Crystal; Space group; System; Functional; Remark; Result; experiment
ordered YSc₀.₅Ga₀.₅N₂; C2/m, #12; Hᵢ (q = 0) center, relative to the pure elements, supercell of 32 atoms; r2SCAN; -; formation energy E_f 0.40 eV; -
tsumoite (BiTe); -; Sr_Bi center (site 3 of 3), 1 in every 18 substituted; HSE06+D3(BJ); doubtful: a missing or small moment may come from starting with too little spin, or none; "total spin moment ms of the cell 0.000 μB; maximum local spin moment 0.000 μB"; -
ordered In₀.₅Ga₀.₅S₀.₅Se₀.₅; Pmn2₁, #31; (100) facet, 5.8 Å thick film; HSE06+D3(BJ); -; ionisation energy 5.89 eV; -
BaLaNO; Pmc2₁, #26; Fᵢ (q = 0) center, 32-atom simulation cell; PBEsol; doubtful: the moment doesn't fit the electron count, so bands are partly filled on this k-mesh; "total spin moment ms of the cell 0.773 μB; maximum local spin moment 0.086 μB"; -
PtSe₃TeTi; P3m1, #156; Hᵢ (q = 0) center, relative to the pure elements, supercell of 24 atoms; MACE-MPA-0 (machine-learned potential); doubtful: it includes the strain energy of another functional's geometry; formation energy E_f 0.59 eV; -
Mn₃Si (manganese silicide); Fm3̄m, #225; Pt_Si center, 1 in every 8 substituted; PBEsol; doubtful; "lattice constant a 5.592 Å; average distance from the impurity site to the 8 nearest atoms 2.530 Å; relative change in volume per atom 1.515 %"; -
RaTe (radium telluride); Fm3̄m, #225; (001) facet, 10.7 Å thick film; r2SCAN; -; surface energy γ 0.27 J/m2; -
HKS; Cmcm, #63; P_S center, 1 in every 8 substituted; PBEsol+SOC; -; "total spin moment ms of the cell 1 μB; maximum local spin moment 0.341 μB; largest single-atom μ_orb (magnitude) 0.018 μB"; -
GeLi₂RaSeTe₃; Cm, #8; -; PET-MAD-S 1.6 (machine-learned potential); -; "modulus of rigidity (Hill average) 12.10 GPa; Young's modulus (Voigt–Reuss–Hill average) 31.42 GPa; maximum zone-centre vibrational frequency of the computational cell 298.3 cm^-1; mixing energy relative to Li₂RaGeSe₄ and Li₂RaGeTe₄ in the I4̄2m structure 9.281 meV per atom; Hill-averaged Poisson ratio 0.298; vL (polycrystal) 2.911 km/s"; -
Al₂InIr₂NiTi₃; Amm2, #38; -; PBEsol; -; θD from elastic constants 408.7 K; -
ordered Cd₀.₄Zn₀.₆S₀.₂Te₀.₈; R3m, #160; -; r2SCAN; -; calculated bandgap 0.61 eV; -
NbS₄Se₄W₃; P6̄m2, #187; -; r²SCAN+rVV10; -; "lattice constant a 3.280 Å; unit-cell parameter c 25.32 Å"; -
AlB3N4; R3m; (11-20) surface, 4.0 Å film; HSE06; -; "mean NN distance 1.519 Å; slab thickness between the outermost nuclei 3.144 Å; closest atom–atom distance 1.441 Å"; -
ZrNbIr10; C2/m; -; HSE06; -; "D(E) averaged from about 0.4 eV below to about 0.4 eV above EF 0.514 states/eV per atom; modulus of rigidity (Hill average) 206.5 GPa; Young's modulus (Voigt–Reuss–Hill average) 514.9 GPa; maximum zone-centre vibrational frequency of the computational cell 243.9 cm^-1; Hill-averaged Poisson ratio 0.247; vL (polycrystal) 5.561 km/s"; -
HfTi₂Se₆ (hafnium titanium selenide); P3̄1m, #162; 2D slab, 2-layer slab; HSEsol; doubtful: this k-mesh is coarse for a metal; ionisation energy 5.65 eV; -
ordered In₀.₅Al₀.₅P₀.₂₅Sb₀.₇₅; Cm, #8; (010) facet, 8.7 Å thick film; HSEsol; -; calculated bandgap 1.48 eV; -
V6RhGa; Pm-3; neutral V vacancy, 32-atom cell; r²SCAN+SOC; -; D(E) averaged from about 0.4 eV below to about 0.4 eV above EF 0.996 states/eV per atom; -
Al₃AsPSb; C222₁, #20; -; MACE-MPA-0 (machine-learned potential); -; "modulus of rigidity (Hill average) 35.92 GPa; Young's modulus (Voigt–Reuss–Hill average) 92.91 GPa; Hill-averaged Poisson ratio 0.293; Vickers hardness predicted by an empirical model 5.424 GPa; vL (polycrystal) 5.893 km/s; transverse acoustic velocity vT in polycrystalline form 3.186 km/s"; -
Br₂PtSe₂; C2/m, #12; 2D slab, 3-layer slab; HLE17; -; conduction band minimum below the vacuum level 7.03 eV; -
CaZn₂Sb₂ (calcium zinc antimonide); P3̄m1, #164; (101̄1) facet, 13.6 Å thick film; PBEsol; -; calculated min. direct gap 0.432 eV; bulk CaZn2Sb2 (P-3m1): band gap = 0.26 eV (polycrystal, thermal gap from the Seebeck maximum)
Y5SiSe5; C2/m; -; OFR2; -; D(E) averaged from about 0.4 eV below to about 0.4 eV above EF 0.219 states/eV per atom; -
ordered Hg₀.₇₅Zn₀.₂₅Se; I4̄2m, #121; (100) facet, 15.0 Å thick film; LDA; -; ionisation energy 5.87 eV; -
La₅NS₄; R3̄m, #166; (010) facet, 7.9 Å thick film; HISS; -; D(E) averaged from about 0.2 eV below to about 0.2 eV above EF 0.487 states/eV per atom; -
GeOSr₃; Pnma, #62; (100) facet, 10.6 Å thick film; PBEsol; -; surface energy γ 0.63 J/m2; -
intermetallic Mg₅IrPd₄; P4/mmm, #123; (101) facet, 9.3 Å thick film; PBEsol; -; calculated bandgap 0.00 eV; -
intermetallic Ba₆Mg₂In; Fmmm, #69; V_Ba (q = 0) center (next to 9 Ba, 1 In and 3 Mg), relative to the pure elements, supercell of 27 atoms; MACE-MPA-0 (machine-learned potential); -; formation energy E_f 1.15 eV; -
P₄PtSi₄; P1, #1; Ge_Si center (site 4 of 4), 1 in every 16 substituted; PET-MAD-S 1.6 (machine-learned potential); -; substitutional energy 0.34 eV; -
sphalerite TeZn; -; Cd_Zn center, 12.5% Cd doping; DD-RSH-CAM; -; "calculated widest band gap in the vicinity of the Fermi level 2.341 eV; calculated E_LUMO − E_HOMO 2.341 eV"; undoped TeZn (sphalerite, F-43m): band gap = 2.2 eV
intermetallic Ti₃NbFe₂; P4/mmm, #123; -; LDA; -; D(E) averaged from about 0.2 eV below to about 0.2 eV above EF 0.704 states/eV per atom; -
Mo4SSe3Te4; P1; neutral Se-on-Mo antisite (next to 2 S, 2 Se and 2 Te), 24-atom cell; vdW-DF3-opt1; -; calculated E_LUMO − E_HOMO 0.054 eV; -
intermetallic HfCrPt₆; P4/mmm, #123; V_Pt (q = 0) center (next to 2 Cr, 2 Hf and 8 Pt), 32-atom simulation cell; r2SCAN; -; "average outward movement of the atoms coordinating the defect site -0.052 Å; largest displacement magnitude among host-lattice atoms 0.114 Å"; -
RuIrO₄ (ruthenium iridium oxide); I4₁md, #109; -; r2SCAN; -; calculated bandgap 0.00 eV; -